Computed values

orthorhombic Pb4SSeTe2 (space group Fmmm, orthorhombic)
functional: GFN1-xTB (tight binding)
atomic volume: 27.2 Å³ per atom

Cr$_2$WAlN$_4$ (space group No. 156)
functional: PW91
remark: doubtful
density of states within about 0.4 eV of the Fermi energy: 0.606 states/eV per atom

corderoite (Hg$_3$S$_2$Cl$_2$), at a pressure of 1 GPa
functional: HSE06@PBE
calculated minimum vertical band gap: 3.030 eV
experiment: Hg3S2Cl2 (I213) at ambient pressure: optical gap = 3.2 eV

Mg$_4$SiGe (space group No. 166), under biaxial strain of +0.8% in the (0001) plane
functional: PET-MAD-S 1.6 (machine-learned potential)
remark: without LO-TO splitting
highest-frequency Γ mode without LO–TO splitting: 295 cm⁻¹

Sn$_2$SeTe (space group No. 166), at a pressure of 3 GPa
functional: PET-OMat-S (machine-learned potential)
atomic volume: 28.4 Å³ per atom

Ga$_2$Al$_2$PAs$_3$ (space group No. 8), [100] axis strained uniaxially by +2%
functional: GW (G0W0@PBE)
calculated VBM–CBM gap: 1.75 eV

WTaSe$_4$ (space group No. 164), lattice fixed to that of WTaS$_4$
functional: rVV10
average nearest-neighbor distance: 2.561 Å
mean distance between the selenium site and the 3 closest atoms: 2.561 Å

Ag$_{11}$CuSn$_4$ (space group No. 42), under biaxial strain of -1.5% in the (010) plane
functional: r2SCAN
atomic volume: 18.2 Å³ per atom

Ti3V2CN4 (space group R-3m), +2.4% uniaxial strain along [11-20], other dimensions held
functional: PBEsol
density of states within about 0.2 eV of the Fermi energy: 0.493 states/eV per atom

Cd$_5$SeTe$_4$ (space group No. 139), [110] axis strained uniaxially by +2%
functional: LDA
density of states within about 0.2 eV of the Fermi energy: 0.451 states/eV per atom

VMoC (space group P3m1), -0.5% biaxial strain in the (11-20) plane
functional: SevenNet-l3i5 (machine-learned potential)
atomic volume: 11.8 Å³ per atom

Li$_2$GeWS$_6$ (space group No. 146)
functional: PET-OMat-S (machine-learned potential)
lowest zone-center optical phonon frequency (negative if imaginary): -46.66 cm⁻¹

Bi$_2$FeAlO$_6$ (space group No. 148), under biaxial strain of -1% in the (0001) plane
functional: PBE
out-of-plane strain normal to (0001): 0.498 %

CuTaS3 (space group Pnma), +1.5% biaxial strain in the (001) plane, other dimensions held
functional: HSE06
calculated minimum vertical band gap: 1.173 eV
experiment: CuTaS3 (Pnma): optical gap = 1.0 eV (roughly, at an unstated temperature, by diffuse reflectance, on a powder)

HCoSe2 (space group Cmcm, orthorhombic), at 5 GPa
functional: r2SCAN
density of states within about 0.2 eV of the Fermi energy: 0.298 states/eV per atom

Li$_2$TaNbO$_6$ (space group No. 146)
functional: PBE
calculated minimum vertical band gap: 4.179 eV

Na$_2$Zn$_2$CSe (space group No. 99), [001] axis strained uniaxially by +2.4%
functional: vdW-DF-cx
harmonic average of the effective mass of holes over crystal directions: 0.781 m_0

SrLaInO4 (space group I4mm)
functional: PBEsol
harmonic average of the effective mass of holes over crystal directions: 0.744 m_0

Cu$_2$InGaO$_4$ (space group No. 164), under biaxial strain of +1.2% in the (0001) plane
functional: PBE
E$_{strained}$ − E$_{unstrained}$: 2.222 meV/atom
average in-plane normal stress (+ tensile, − compressive): 2.404 GPa

WTeMo2O12 (space group Cm), -1.5% biaxial strain in the (001) plane
functional: PBEsol
maximum first-shell W–neighbour separation r$_{max}$: 2.134 Å
out-of-plane strain normal to (001): 0.909 %

MgZn$_5$O$_6$ (space group No. 164), [11-20] axis strained uniaxially by -1%
functional: PBE
calculated minimum vertical band gap: 1.084 eV

HfW$_2$VO$_8$ (space group No. 115)
functional: optB88-vdW
calculated VBM–CBM gap: 0.00 eV

rhombohedral bismuth iron oxide, under biaxial strain of -1.5% in the (0001) plane
functional: PBE+U
highest spin magnetic moment among all atomic sites: 4.053 μB
experiment: unstrained BiFeO3 (perovskite, R3c): ordered moment = 3.7 μB (for Fe, neutron diffraction)

beta′-NbRu
functional: PBEsol
bulk elastic modulus: 257 GPa

PtNi$_5$ (space group No. 47)
functional: LDA
density of states within about 0.2 eV of the Fermi energy: 1.752 states/eV per atom
spin polarization near the Fermi level: -72.36 %
highest spin magnetic moment among all atomic sites: 0.693 μB

CoPdSbAs (space group Pmm2)
functional: r2SCAN
length of lattice vector a: 3.771 Å
lattice parameter b: 5.366 Å
lattice constant c: 6.721 Å
mass per unit volume: 8.841 g/cm^3
average nearest-neighbor distance: 2.493 Å
distance from palladium to the closest atom in its first coordination shell: 2.627 Å

ScGa3Al4N8 (space group Cm)
functional: PBEsol0
calculated VBM–CBM gap: 5.04 eV

Fe$_6$PtAu (space group No. 123)
functional: PBEsol
enthalpy of formation: 0.05 eV atom⁻¹

cesium lithium lanthanum chloride (space group No. 123), under biaxial strain of -2% in the (001) plane
functional: r²SCAN0
calculated VBM–CBM gap: 5.93 eV

Mg$_2$CrSO$_8$ (space group No. 38)
functional: PBE
remark: doubtful
conduction-band effective mass: 2.95 m_0

hexagonal Mg$_2$Ni
functional: PBE
atomic volume: 17.2 Å³ per atom
experiment: volume = 17.17 Å³/atom (diffraction)

rhombohedral potassium metaniobate
functional: PBEsol
relative energy E$_{rel}$ (reference: Pm-3m structure): -6.14 meV/atom